Calculated properties

Q: What does rigid-ion Morse (force field) give for Mg2GeO4 (Fd-3m)?
A: The cell volume per atom is 10.4 A^3/atom.
In experiments on it, the volume is 10.01 Å³/atom (diffraction).

Q: What does PBE give for Zr3Si5C8 (P3m1, trigonal) (+1% uniaxial deformation along [0001])?
A: The cell volume per atom is 12.7 A^3/atom.

Task: estimate the r²SCAN result for KRbCd2O3 (R-3m, rhombohedral) (P = 3 GPa).
Answer: cell volume per atom 22.8 A^3/atom

Q: What does optB88-vdW give for SrNi2As2 (P4/nmm, tetragonal)?
A: The cell volume per atom is 17.9 A^3/atom.

Task: estimate the Stillinger-Weber (force field) result for Zn2STe (R3m, rhombohedral).
Answer: cell volume per atom 24.3 A^3/atom

Task: estimate the rVV10 result for NiI2 (nickel iodide) (C2/m, monoclinic) (-0.8% uniaxial deformation along [100]).
Answer: cell volume per atom 29.5 A^3/atom

Q: What does GFN1-xTB (tight binding) give for Si4GeSn3 (R3m, rhombohedral) (under biaxial strain of -1.6% in the (0001) plane)?
A: The cell volume per atom is 25.5 A^3/atom.

Task: estimate the PBE result for TiVO4 (Cmmm).
Answer: cell volume per atom 10.4 A^3/atom

Task: estimate the PBE+D3 result for ZnHgSeTe (Pmm2, orthorhombic) (under biaxial strain of +0.5% in the (100) plane).
Answer: cell volume per atom 28.7 A^3/atom

Task: estimate the PBE+D3(BJ) result for W2SeTe3 (P3m1, trigonal).
Answer: cell volume per atom 23.1 A^3/atom

Task: estimate the PET-OMat-S (machine-learned potential) result for purple plague (Al2Au) (Fm-3m, cubic).
Answer: cell volume per atom 18.5 A^3/atom
In experiments on Al2Au (Fm-3m), the volume is 18.00 Å³/atom (diffraction).

Task: estimate the PBEsol result for FeRhAl2 (Fm-3m).
Answer: cell volume per atom 12.4 A^3/atom

Task: estimate the PET-OMat-S (machine-learned potential) result for Zr3CoNi4Si4 (Pm, monoclinic).
Answer: cell volume per atom 14.1 A^3/atom

Q: What does PBEsol give for CoRhAs (P-62m) (at 4 GPa)?
A: The cell volume per atom is 13.1 A^3/atom.
In the lab, CoRhAs (Pnma) at ambient pressure shows a volume of 12.99 Å³/atom (diffraction).

Q: What does PBEsol give for MgCd3Cu2O6 (P3m1, trigonal) (under biaxial strain of +0.8% in the (0001) plane)?
A: The cell volume per atom is 13.5 A^3/atom.

Task: estimate the PBE result for CdZn2S3 (I-4m2) (-1% biaxial strain in the (001) plane).
Answer: cell volume per atom 21.9 A^3/atom

Task: estimate the PBEsol result for HfNbCN (R3m, rhombohedral).
Answer: cell volume per atom 11.3 A^3/atom

Task: estimate the PBE+D3(BJ) result for SbScSe2Te (R3m).
Answer: cell volume per atom 26.2 A^3/atom

Q: What does revPBE+D3(BJ) give for ZnGeN2 (zinc germanium nitride) (P3m1, trigonal) (under biaxial strain of +2.4% in the (10-10) plane)?
A: The cell volume per atom is 12.1 A^3/atom.
Experiment gives unstrained ZnGeN2 (Pna21) a volume of 11.40 Å³/atom (diffraction).

Task: estimate the PBEsol result for CaWO3 (Pm-3m, cubic).
Answer: cell volume per atom 12.2 A^3/atom

Task: estimate the PET-OMat-S+D3(BJ) (machine-learned potential) result for MgSnO2 (P4mm, tetragonal) (P = 1 GPa).
Answer: cell volume per atom 16.0 A^3/atom

Q: What does r²SCAN give for Zr2CSi (Pmmn) (at 4.5 GPa)?
A: The cell volume per atom is 15.8 A^3/atom.

Q: What does revPBE give for TiPtSi (F-43m) (-1.6% biaxial strain in the (001) plane)?
A: The cell volume per atom is 17.2 A^3/atom.

Task: estimate the PET-OMat-S (machine-learned potential) result for W3GaN (Pm-3m, cubic) (-3.6% uniaxial deformation along [001]).
Answer: cell volume per atom 13.7 A^3/atom